{"formula": "Ti2Sn2S5Se3", "sg": "P3m1", "xc": "HSE06+D3", "computed Eg^dir [eV]": 0.937}
{"formula": "Sr3Ru2O7", "sg": "I4/mmm", "case": "+1% biaxial strain in the (110) plane", "xc": "r²SCAN", "atomic volume [Å3/atom]": 13.3, "measured": "unstrained Sr3Ru2O7 (I4/mmm): volume = 12.96 Å³/atom (diffraction)"}
{"formula": "Sr2CuPd3P4", "sg": "P-4m2", "case": "+1.5% biaxial strain in the (001) plane", "xc": "vdW-DF-C09", "remark": "doubtful", "D(E) averaged from about 0.2 eV below to about 0.2 eV above EF [states/eV per atom]": 0.386}
{"formula": "Ru4Cu", "sg": "Immm", "case": "-2.4% biaxial strain in the (001) plane", "xc": "r²SCAN", "a [Å]": 2.627, "lattice parameter b [Å]": 3.636, "length of lattice vector c [Å]": 13.50, "D_calc [g cm⁻³]": 12.05, "mean nearest-neighbour distance [Å]": 2.583, "minimum first-shell coordination distance d_min of Ru [Å]": 2.572}
{"formula": "SrCaPb2Se4", "sg": "Imma", "xc": "PBEsol", "atomic volume [Å3/atom]": 28.3}
{"formula": "BaLaMn2S5", "sg": "P4/mmm", "case": "+0.75% biaxial strain in the (001) plane", "xc": "PBEsol", "D(E) averaged from about 0.2 eV below to about 0.2 eV above EF [states/eV per atom]": 0.329, "DOS spin polarization near EF [%]": 1.29, "maximum local spin moment [μB]": 3.738, "MAE (positive for easy axis) [meV per atom]": 0.013, "MCA energy density (+ easy axis, − easy plane) [MJ/m³]": 0.096, "atomic orbital magnetic moment (most magnetic element) [μB]": 0.001}
{"formula": "Mg2ScAu2Ga2", "sg": "R-3m", "xc": "MS2", "computed electronic band gap [eV]": 0.00}
{"formula": "RuAgCo", "sg": "Pmm2", "case": "on the lattice of RuIrCo", "xc": "r²SCAN", "D(E) averaged from about 0.2 eV below to about 0.2 eV above EF [states/eV per atom]": 0.783, "DOS spin polarization near EF [%]": -45.17, "maximum local spin moment [μB]": 2.037}
{"formula": "BaLi2GeS4", "sg": "I-42m", "xc": "PBEsol", "total (electronic + ionic) dielectric constant": 9.3}
{"formula": "In6GaP2Sb5", "sg": "R3m", "xc": "PET-OMat-S (machine-learned potential)", "heat of formation [eV atom⁻¹]": -0.09}
{"formula": "HgSb2", "sg": "P-3m1", "xc": "WC", "atomic volume [Å3/atom]": 27.0}
{"formula": "IrCo2", "sg": "Fd-3m", "xc": "LDA", "net magnetic moment μ [μB per atom]": 1.29}
{"formula": "MnRuRhGe", "sg": "F-43m", "case": "-3% biaxial strain in the (001) plane, other dimensions held", "xc": "PBEsol+DMFT", "computed electronic band gap [eV]": 0.00}
{"formula": "KLaIn2Cl6", "sg": "R3", "xc": "PBEsol", "remark": "doubtful", "length of lattice vector c [Å]": 19.30}
{"formula": "CrCo2Ge", "sg": "P4/mmm", "case": "at 6 GPa", "xc": "PBEsol+DMFT", "largest long-lived d-shell local moment in the paramagnetic state [μB]": 2.777, "largest unscreened (instantaneous) d-shell local moment [μB]": 3.193}
{"formula": "NaRuS3", "sg": "R-3", "xc": "MACE-MPA-0 (machine-learned potential)", "softest optical mode frequency at q = 0 (negative if unstable) [cm-1]": 73.03}
{"formula": "Fe3Pt8", "sg": "C2/m", "xc": "r²SCAN", "longitudinal sound velocity vl (polycrystalline) [km/s]": 4.409, "polycrystalline transverse sound velocity [km/s]": 2.125, "Debye temperature ΘD from the average sound velocity [K]": 290.7}
{"formula": "ZrS3", "sg": "P21/m", "case": "+6.75% shear strain between [001] and [010]", "xc": "rev-vdW-DF2", "remark": "doubtful", "mh* (harmonic average over directions) [m0]": 0.789, "measured": "unstrained ZrS3 (P21/m): hole mass = 0.87 m_e (along b, nano-ARPES)"}
{"formula": "C22H15Br2O6P", "sg": "P1", "xc": "SevenNet-0+D3(BJ) (machine-learned potential)", "softest optical mode frequency at q = 0 (negative if unstable) [cm-1]": 17.12}
{"formula": "Ba4YBiO8", "sg": "Cmmm", "xc": "PBEsol", "electron effective mass m* [m0]": 0.53}
{"formula": "TaNbW2Se6Te2", "sg": "P3m1", "xc": "r²SCAN+rVV10", "heat of formation [eV atom⁻¹]": -0.48}
{"formula": "Hf5In2N3", "sg": "R-3m", "xc": "BEEF-vdW", "computed electronic band gap [eV]": 0.00}
{"formula": "Mg3Cd3S4Se2", "sg": "P3m1", "xc": "HSE06", "computed Eg^dir [eV]": 2.357, "mh* (harmonic average over directions) [m0]": 0.519}
{"formula": "YTaGe", "sg": "P4/nmm", "xc": "BEEF-vdW", "remark": "doubtful: the average over energy may be far from the value at the Fermi level itself, and can even change the other way", "D(E) averaged from about 0.2 eV below to about 0.2 eV above EF [states/eV per atom]": 0.976}